First-principles data

BaTiO3 in Amm2, at 5 GPa by GGA-PBEsol (remark: without LO-TO splitting) → ω_max(Γ) 506 1/cm [experimental value: BaTiO3 (Amm2) at ambient pressure: highest zone-centre phonon 532 cm⁻¹ (Raman scattering)]